Simulation summary

When Li₄MgAs₂ [R3m, No. 160] is calculated with r²SCAN, the formation energy from the elements is -0.83 eV/atom.
We ran r²SCAN on ScB₂ (scandium diboride) [Fd3̄m, No. 227] and found that its formation energy from the elements is 0.06 eV/atom. Measurements on ScB2 (P6/mmm) find a formation enthalpy of -307 kJ/mol (298 K, solute-solvent drop calorimetry).
We ran PBE on LaThAs2S2 [P4mm] and found that its magnetic moment per atom is 0.00 μB per atom.
We ran r²SCAN on B-type neodymium sesquioxide [C2/m, No. 12] and found that its formation energy from the elements is -3.61 eV/atom. When Nd2O3 (A-type (hexagonal), P-3m1) is measured, the formation enthalpy is -1808 kJ/mol, or -3.7481 eV/atom (298.15 K, combustion calorimetry).
When RbBiF6 [R-3] is calculated with HSE06, the calculated VBM–CBM gap is 5.28 eV.
We ran PBE0 on CsSnBi [Imm2, No. 44] and found that its calculated lowest direct bandgap is 1.76 eV and its volumetric mass density is 5.82 g/cm3.
When BaMg2P2 [I4/mmm] is calculated with r²SCAN+rVV10, the V/N is 23.8 Å³ per atom.
When LiV₂O₄ spinel is calculated with r²SCAN+U, the volumetric mass density is 4.09 g/cm3.
We ran r²SCAN on rocksalt ytterbium monoarsenide and found that its V/N is 24.1 Å³ per atom. Experiment gives it a volume of 23.12 Å³/atom (diffraction).
When Na₂Ni₂TiO₅ [Pm, No. 6] is calculated with r²SCAN+U, the volumetric mass density is 4.69 g/cm3 and the E_hull (compound itself excluded from the hull) is 56 meV per atom.
When EuAlHO₂ [P4/mmm, No. 123] is calculated with r²SCAN+U, with Eu²⁺ and U = 5 eV, the lowest-lying empty 4f level position calculated with r2SCAN + Hubbard U is 11.7 eV and the highest filled 4f level in r2SCAN+U is 1.5 eV.
When NaMnO2 [Pmmn] is calculated with r²SCAN+U, the formation energy from the elements is -2.05 eV/atom.
We ran r²SCAN on AgIrF₇ [C2, No. 5] and found that its volumetric mass density is 4.83 g/cm3, its E_hull (compound itself excluded from the hull) is 21 meV per atom and its cohesive energy is 3.34 eV/atom.
When ScV2GeB4 [P3m1] is calculated with r²SCAN, the compression modulus is 195 GPa.
We ran r²SCAN on TlAg₂SiTe₄ [I4̄2m, No. 121] and found that its magnetic moment per atom is 0.00 μB per atom.
When AlPO₄ (aluminium orthophosphate) [Cm, No. 8] is calculated with PBE, the V/N is 19.0 Å³ per atom. As measured, AlPO4 (P3221) has a volume of 12.88 Å³/atom (298 K, diffraction).
We ran PBE on LiNbO3-type LiReO₃ and found that its magnetic moment per atom is 0.00 μB per atom.
We ran r²SCAN on Ta₄AlB₄ [Immm, No. 71] (spin polarization neglected) and found that its V/N is 11.6 Å³ per atom.
When Ag₂HgS₂ [C2/m, No. 12] is calculated with HSE06, the calculated VBM–CBM gap is 1.78 eV.
We ran r²SCAN on LaRh₄Pb₁₂ [Im3̄, No. 204] and found that its volumetric mass density is 10.96 g/cm3, its cohesive energy is 3.64 eV/atom and its density of states at the Fermi level is 0.705 per eV per atom.
When Lu2Zn17 [R-3m] is calculated with r²SCAN, the volumetric mass density is 8.43 g/cm3, the E_hull (compound itself excluded from the hull) is -25 meV per atom, the cohesive energy is 2.01 eV/atom and the density of states at the Fermi level is 0.21 per eV per atom.
When NaB3O5 [P21] is calculated with r²SCAN+rVV10, the magnetic moment per atom is 0.00 μB per atom.
We ran r²SCAN+rVV10 on CuFe₂VS₄ [Fmm2, No. 42] and found that its volumetric mass density is 3.93 g/cm3 and its cohesive energy is 4.57 eV/atom.
When YBS₃ [R3̄c, No. 167] is calculated with r²SCAN, the magnetic moment per atom is 0.00 μB per atom.
We ran r²SCAN+U on MnPdF5 [C2/c] and found that its calculated lowest direct bandgap is 1.29 eV.
We ran HSE06 on PtAuSe₃ [C2/m, No. 12] and found that its calculated lowest direct bandgap is 1.45 eV.
We ran derived from G0W0 with the Wannier-Mott model (from r²SCAN) on LuGaN₂ [P3m1, No. 156] and found that its calculated absolute offset of the optical energy gap from 2.1 eV is 0.80 eV.
We ran r²SCAN+rVV10 on CsRbTe [Pnma, No. 62] and found that its calculated VBM–CBM gap is 2.47 eV.
We ran r²SCAN on Pd₆CuZn₂Tl [P4/nmm, No. 129] and found that its magnetic moment per atom is 0.00 μB per atom.
When thortveitite-type manganese(II) pyrovanadate is calculated with r²SCAN+U, the calculated lowest direct bandgap is 1.29 eV. Measurements on Mn2V2O7 (phase not stated) find a smallest direct gap of 1.75 eV (film, optical, Tauc plot).
When double perovskite cesium sodium lanthanum chloride is calculated with r²SCAN+rVV10, the volumetric mass density is 3.29 g/cm3, the E_hull (compound itself excluded from the hull) is 17 meV per atom and the cohesive energy is 4.01 eV/atom. When Cs2NaLaCl6 (elpasolite, Fm-3m) is measured, the density is 3.26 g/cm³ (single crystal, Ce-doped).
When MnFe2O4 [Imma] is calculated with r²SCANh, the r2SCANh band gap is 0.75 eV and the ΔEg (smallest vertical gap minus band gap, r²SCANh) is 1.09 eV. Experimentally, MnFe2O4 (Fd-3m) has an optical gap of 1.5 eV (nanostructure, 6 nm, diffuse reflectance).